Simulation summary

Sn3Se5S, 2D sheet by HSE06@PBE (remark: doubtful) -> ionization potential 6.5 eV
PtSSe [P21/m, No. 11], 2D sheet, 2 layers by rev-vdW-DF2 -> calculated energy band gap 0.5 eV
ScIn2Ga3N6 [Cm] by DFT-PBE -> a 12.41 Å, lattice parameter b 3.378 Å, unit cell dimension c 8.056 Å, theoretical density 5.776 g/cm³, mean nearest-neighbour distance 2.025 Å, β angle of the conventional unit cell 104.8 degrees
V2MgO6 [Amm2, No. 38] by MACE-MPA-0+D3(BJ) (machine-learned potential) -> average volume per atom 15 Å^3/atom; vs experiment: V2MgO6 (C2/m): volume = 11.28 Å³/atom (diffraction)
BiIn (001) [P4/nmm, No. 129], 15.0 Å film by DFT-PBE (remark: doubtful) -> near-Fermi-level density of states (DOS, window half-width ≈ 0.2 eV) 0.337 states/eV per atom
fluorite-type BaF2 (111), 18.0 Å film by DFT-r2SCAN -> E_vac − E_CBM 0.7 eV
GaIn2PAs2 [P3m1, No. 156] by MACE-MPA-0 (machine-learned potential) (remark: without LO-TO splitting) -> maximum zone-center phonon frequency (no LO-TO splitting) 306 cm^-1
Tl2NiSnTe4 [I-42m], (100) surface, 4.2 Å film by DFT-PBEsol -> near-Fermi-level density of states (DOS, window half-width ≈ 0.2 eV) 0.878 states/eV per atom, largest local spin magnetic moment μ_spin 0.941 μ_B
ZrSiC2 [P3m1, No. 156], As substitutional on C (AsC) (site 6 of 6), 1 in 18 by DFT-PBEsol -> a 3.340 Å, unit cell dimension c 16.83 Å, ⟨d⟩ from the doped site to its 3 NNs 2.421 Å, relative change in mean atomic volume 3.051 %
GaS [P-6m2, No. 187], 2D sheet, 2 layers by r2SCAN+D3(BJ) -> E_vac − E_CBM 3.8 eV
Sn6Ge3Si5 [P1, No. 1], Bi substitutional on Sn (BiSn) (site 5 of 6), 1 in 12 by DFT-PBEsol (remark: doubtful: it includes the strain energy of another functional's geometry) -> substitution energy 0.6 eV
GeSe2 [P-3m1] by DFT (LDA) -> near-Fermi-level density of states (DOS, window half-width ≈ 0.2 eV) 0.336 states/eV per atom, mean Fermi speed 3.509 10⁵ m/s
AlInCu2O4 (010) [C2/m, No. 12], 6.0 Å film by DFT (LDA) -> surface formation energy 1.1 J m⁻²
Pt2Mo-type Ni2V (100), 3.7 Å film by DFT-r2SCAN -> calculated energy band gap 0.0 eV
Pt3Cu2La [Cmmm, No. 65] by DFT-PBEsol -> ΔE_f -0.6 eV atom⁻¹
ZrHf3S5Se3 [Cm, No. 8], Sc substitutional on Hf (ScHf) (next to 4 S and 2 Se), 1 in 6 by r2SCAN+D3(BJ) (remark: doubtful) -> substitution energy 0.4 eV